DFT results

| Compound | Symmetry | Case | Method | Remark | Volume [Å³/atom] | observed |
|---|---|---|---|---|---|---|
| orthorhombic NaLuTi2O6 | Amm2, no. 38 | - | DFT (PBE) | - | 12 | - |
| Ba2CaWO6 | I4/m | - | MACE-MPA-0 (machine-learned potential) | - | 15 | volume 14.76 Å³/atom (diffraction) |
| LiZnP | F-43m | +2.25% uniaxial strain along [110] | DFT (PBE) | - | 16 | unstrained LiZnP (F-43m): volume 16.08 Å³/atom (diffraction) |
| trigonal ordered Cd0.5Zn0.5Se | P3m1, no. 156 | - | PBE+D3(BJ) | - | 26 | - |
| cubic Cs2TlNiF6 | Fm-3m, no. 225 | - | DFT (PBE) | - | 19 | - |
| monoclinic ordered Ge0.5Si0.5O2 | P2_1/c, no. 14 | - | rigid-ion Morse (force field) | - | 9 | - |
| trigonal Hg3Bi2 | P-3m1, no. 164 | - | DFT (PBEsol) | doubtful: it relaxed to a cell whose proportions differ from the given one's by over 8% | 30 | - |
| trigonal ordered CdSe0.75Te0.25 | P3m1, no. 156 | under biaxial strain of +1.2% in the (0001) plane | DFT (PBE) | - | 32 | - |
| monoclinic SnCO4 | C2/m, no. 12 | - | SevenNet-0 (machine-learned potential) | - | 14 | - |
| GeMoCSn | R3m | - | rev-vdW-DF2 | - | 18 | - |
| rhombohedral ordered GaP0.4As0.6 | R3m, no. 160 | under uniaxial strain of +0.75% in the [11-20] direction | PET-OMAD-S+D3(BJ) (machine-learned potential) | - | 21 | - |
| Cs2LiYCl6 | I4/mmm | - | PET-MAD-S 1.6 (machine-learned potential) | - | 29 | Cs2LiYCl6 (Fm-3m): volume 28.82 Å³/atom (diffraction) |